Computed values

Formula & Space group & System & Theory & Remark & Result & lab value \\
\hline
CuCl & #205 & - & PBE+D3(BJ) & - & calculated largest energy gap near the Fermi level 0.611 eV; calculated energy gap between occupied and unoccupied states 0.611 eV & CuCl (γ, cubic): band gap 3.4 eV (direct, at low temperature) \\
ordered Hf$_{0.5}$Zr$_{0.5}$S$_{1.5}$Se$_{0.5}$ & #156 & As-for-S substitution (site 1 of 3), 1 in 12 & HSE06 & - & calculated largest energy gap near the Fermi level 0.473 eV; calculated energy gap between occupied and unoccupied states 0.000 eV & - \\
ordered Sc$_{0.5}$Al$_{0.5}$N & #164 & - & PBE0 & - & calculated largest energy gap near the Fermi level 2.006 eV; calculated energy gap between occupied and unoccupied states 2.006 eV & - \\
α-WO$_3$ & #130 & - & r²SCAN & - & calculated largest energy gap near the Fermi level 1.454 eV; calculated energy gap between occupied and unoccupied states 1.454 eV & WO3 (P21/c): band gap 2.6 eV (n-type) \\
zinc-blende AlP & F-43m & - & HSE06@PBE & - & calculated largest energy gap near the Fermi level 2.407 eV; calculated energy gap between occupied and unoccupied states 2.407 eV & band gap 2.45 eV (300 K, indirect absorption edge) \\
ordered Sn$_{0.5}$Si$_{0.5}$O$_2$ & #20 & - & MS2 & - & calculated largest energy gap near the Fermi level 3.296 eV; calculated energy gap between occupied and unoccupied states 3.296 eV & - \\
SnBiSbS$_4$ & - & nanosheet & LAK & - & calculated largest energy gap near the Fermi level 1.125 eV; calculated energy gap between occupied and unoccupied states 1.125 eV & - \\
Ge$_5$Si$_7$ & #156 & neutral Ge on the Si site (site 2 of 7), 36-atom cell & GGA-PBEsol & - & calculated largest energy gap near the Fermi level 0.263 eV; calculated energy gap between occupied and unoccupied states 0.263 eV & - \\
Bi$_3$SbSeSTe$_4$ & - & nanosheet & r2SCAN+rVV10 & - & calculated largest energy gap near the Fermi level 1.126 eV; calculated energy gap between occupied and unoccupied states 1.126 eV & - \\
ordered Hf$_{0.5}$Zr$_{0.5}$O$_2$ & #50 & Y-for-Hf substitution, 1 in 4 & GGA-PBEsol & - & calculated largest energy gap near the Fermi level 4.187 eV; calculated energy gap between occupied and unoccupied states 0.000 eV & - \\
Hg$_3$STe$_2$ & #156 & Cd-for-Hg substitution (next to 4 Te), 1 in 12 & r2SCAN0 & - & calculated largest energy gap near the Fermi level 0.649 eV; calculated energy gap between occupied and unoccupied states 0.649 eV & - \\
GaAl$_2$N$_3$ & #36 & - & GGA-PBEsol & - & calculated largest energy gap near the Fermi level 3.203 eV; calculated energy gap between occupied and unoccupied states 3.203 eV & GaAl2N3 (alloy, P63mc): band gap 4.87 eV (film, optical transmittance and reflectance) \\
In2GaAlO6 & P1 & - & r2SCAN+rVV10 & - & calculated largest energy gap near the Fermi level 2.004 eV; calculated energy gap between occupied and unoccupied states 2.004 eV & - \\
ordered WSe$_{1.75}$Te$_{0.25}$ & #6 & neutral Te on the Se site (site 7 of 7), 24-atom cell & HSE06@PBE & - & calculated largest energy gap near the Fermi level 1.122 eV; calculated energy gap between occupied and unoccupied states 1.122 eV & - \\
LuBi$_2$O$_4$Cl & #123 & - & HSE06 & - & calculated largest energy gap near the Fermi level 2.471 eV; calculated energy gap between occupied and unoccupied states 2.471 eV & - \\
HfSnSiGeO$_8$ & #44 & Bi-for-Sn substitution, 1 in 4 & GGA-PBEsol & - & calculated largest energy gap near the Fermi level 1.080 eV; calculated energy gap between occupied and unoccupied states 0.000 eV & - \\
NaCoZr$_2$F$_{11}$ & #12 & - & r²SCAN & doubtful & calculated largest energy gap near the Fermi level 1.373 eV; calculated energy gap between occupied and unoccupied states 1.373 eV & - \\
ordered In$_{0.5}$Ga$_{0.5}$AlO$_3$ & #146 & - & HSE06@PBE & - & calculated largest energy gap near the Fermi level 4.479 eV; calculated energy gap between occupied and unoccupied states 4.479 eV & - \\
AlN & - & under +2.4% of biaxial strain in the (0001) plane & LDA & - & calculated largest energy gap near the Fermi level 3.779 eV; calculated energy gap between occupied and unoccupied states 3.779 eV & unstrained AlN (hexagonal, P63mc): band gap 6.0 eV \\
CdZn$_2$S$_3$ & #156 & Cu-for-Cd substitution, 1 in 4 & HSE06 & doubtful: the k-mesh, or the interpolation on it, may be too coarse & calculated largest energy gap near the Fermi level 2.202 eV; net spin magnetization integrated over the cell 0.000 μ_B; maximum local spin moment 0.000 μ_B & - \\
Bi2Te3 & - & Br substituting for Te (3-fold site) in a sheet, 16.7% Br & revTPSS & - & calculated largest energy gap near the Fermi level 0.744 eV; calculated energy gap between occupied and unoccupied states 0.000 eV & - \\
Hf4ZrSe10 & P-3m1 & - & LDA & - & calculated largest energy gap near the Fermi level 0.278 eV; calculated energy gap between occupied and unoccupied states 0.278 eV & - \\
Ag3Cu5O4 & Cm & Pb substituting for Cu (site 1 of 4), 10% Pb & GGA-PBEsol & - & calculated largest energy gap near the Fermi level 0.395 eV; calculated energy gap between occupied and unoccupied states 0.000 eV & - \\
SiC & #119 & under -1.2% of biaxial strain in the (001) plane & HSE06 & - & calculated largest energy gap near the Fermi level 2.144 eV; calculated energy gap between occupied and unoccupied states 2.144 eV & unstrained SiC (4H, P63mc): band gap 3.26 eV (indirect) \\